DFT results

[PBEsol] Al3As3B4Sb4 (R3m, #160): average DOS within approximately ±0.4 eV of the Fermi level = 0.126 states/eV per atom
[r2SCAN] Ba3Sc2ZrO9 (P-3m1): average DOS within approximately ±0.4 eV of the Fermi level = 0.803 states/eV per atom
[PBEsol] NbO9VW (P3m1, #156): average DOS within approximately ±0.4 eV of the Fermi level = 0.529 states/eV per atom, spin polarisation of the electronic states near the Fermi level = -3.57 %, max. atomic spin moment ms = 0.033 μ_B
[PBEsol] B2Co2Nb (Fmmm, #69): average DOS within approximately ±0.4 eV of the Fermi level = 0.637 states/eV per atom
[r2SCAN+SOC] ordered Ba0.5Ca0.5AuP (C2/m, #12): average DOS within approximately ±0.4 eV of the Fermi level = 0.141 states/eV per atom
[optPBE-vdW] zirconium tritelluride (P2_1/m, #11): average DOS within approximately ±0.4 eV of the Fermi level = 0.339 states/eV per atom
[LDA] Ir3Ru (Fmmm, #69): average DOS within approximately ±0.4 eV of the Fermi level = 0.924 states/eV per atom
[LAK] IrSi2Ti2 (Immm, #71) (remark: doubtful: the average over energy may be far from the value at the Fermi level itself, and can even change the other way): average DOS within approximately ±0.4 eV of the Fermi level = 0.673 states/eV per atom
[BEEF-vdW] HfSc9Zr2 (Immm, #71): average DOS within approximately ±0.4 eV of the Fermi level = 1.562 states/eV per atom, E_mix (ref. Sc3Zr and Sc3Hf, both I4/mmm) = 0.161 meV per atom
[WC] Ti3Mo (Imma): average DOS within approximately ±0.4 eV of the Fermi level = 1.418 states/eV per atom
[WC] PdNiSn4 (P4/mmm): average DOS within approximately ±0.4 eV of the Fermi level = 0.422 states/eV per atom
[PBEsol] Al5B2P2Sb5 (R3m, #160), lattice fixed to that of Al5B2P2As5: average DOS within approximately ±0.4 eV of the Fermi level = 0.159 states/eV per atom
[OFR2] Zr2Ta2SiGe (Imma): average DOS within approximately ±0.4 eV of the Fermi level = 0.417 states/eV per atom
[r2SCAN] ordered AlSnSe1.5S0.5 (Fmm2, #42): average DOS within approximately ±0.4 eV of the Fermi level = 0.267 states/eV per atom, maximum zone-centre vibrational frequency of the computational cell = 447.0 1/cm, E_mix (ref. AlSnS2 and AlSnSe2, both I4/mcm) = -0.665 meV per atom
[rVV10] SnGe2Sb2Te6 (R3m), at 4 GPa: average DOS within approximately ±0.4 eV of the Fermi level = 0.273 states/eV per atom
[PBEsol] CSi5Y8 (I-4, #82), biaxially strained by +2.4% in the (001) plane: average DOS within approximately ±0.4 eV of the Fermi level = 0.424 states/eV per atom, strain energy Es = 14.33 meV per atom, average in-plane stress (tensile positive) = 4.059 GPa
[HSE06] Au3CaSi6Sr2 (C2/m, #12): average DOS within approximately ±0.4 eV of the Fermi level = 0.207 states/eV per atom
[HSE06] Ag5Pt (Pmmm, #47): average DOS within approximately ±0.4 eV of the Fermi level = 0.245 states/eV per atom
[PBEsol] WTi5C3N3 (P4mm), on the lattice of HfTi5C3N3: average DOS within approximately ±0.4 eV of the Fermi level = 0.336 states/eV per atom
[r2SCAN+SOC] Fe2LaO9RuSr2 (P-3m1, #164): average DOS within approximately ±0.4 eV of the Fermi level = 0.231 states/eV per atom, max. atomic spin moment ms = 3.693 μ_B, largest magnitude of the atomic orbital moment μL = 0.027 μ_B
[PBEsol] AgPdTi4Zr6 (I4/mmm, #139): average DOS within approximately ±0.4 eV of the Fermi level = 1.126 states/eV per atom, G_VRH = 38.52 GPa, Young's modulus (Voigt–Reuss–Hill average) = 103.8 GPa, C11 = 149.7 GPa, C12 = 82.65 GPa, C13 = 105.0 GPa
[LDA] A15 Mo3Pt (Pm-3n, #223): average DOS within approximately ±0.4 eV of the Fermi level = 0.936 states/eV per atom
[r2SCAN] HgPb3Te6Zn2 (C2/m, #12), lattice fixed to that of Pb3Sn2HgTe6: average DOS within approximately ±0.4 eV of the Fermi level = 0.227 states/eV per atom
[optPBE-vdW] TaNbIr4Al6 (I4/mmm): average DOS within approximately ±0.4 eV of the Fermi level = 0.286 states/eV per atom
[rev-vdW-DF2] HfS3Ti2 (P-62c, #190): average DOS within approximately ±0.4 eV of the Fermi level = 0.269 states/eV per atom
[BLYP] Nb3NiPd2Ti6 (Cmmm, #65), shear strain of +1.12% between the [100] and [001] directions: average DOS within approximately ±0.4 eV of the Fermi level = 1.061 states/eV per atom
[r2SCAN] MgZnTe2 (P-31m): average DOS within approximately ±0.4 eV of the Fermi level = 0.202 states/eV per atom
[optPBE-vdW] θ-manganese mononitride (I4/mmm, #139), biaxially strained by +0.8% in the (001) plane: average DOS within approximately ±0.4 eV of the Fermi level = 0.481 states/eV per atom, max. atomic spin moment ms = 3.121 μ_B, strain energy Es = 1.858 meV per atom, average in-plane stress (tensile positive) = 3.444 GPa [expt.: unstrained MnN (theta-MnN, tetragonally distorted NaCl type, I4/mmm): ordered moment 3.3 μB (for Mn, 300 K, neutron powder diffraction)]
[LDA] Hg3Mn3Se4Te2 (P3m1, #156) (remark: not the ground state): average DOS within approximately ±0.4 eV of the Fermi level = 0.444 states/eV per atom, spin polarisation of the electronic states near the Fermi level = -65.32 %, max. atomic spin moment ms = 4.277 μ_B
[MS2] SSnTe7Zr3 (P3m1, #156), biaxially strained by -2.4% in the (0001) plane: average DOS within approximately ±0.4 eV of the Fermi level = 0.340 states/eV per atom
[HSE06] Al2Mn3Ti6Tl (Cmmm, #65): average DOS within approximately ±0.4 eV of the Fermi level = 0.319 states/eV per atom
[r2SCAN+rVV10] Co4MgSc (F-43m, #216): average DOS within approximately ±0.4 eV of the Fermi level = 0.861 states/eV per atom, spin polarisation of the electronic states near the Fermi level = -56.56 %, max. atomic spin moment ms = 1.726 μ_B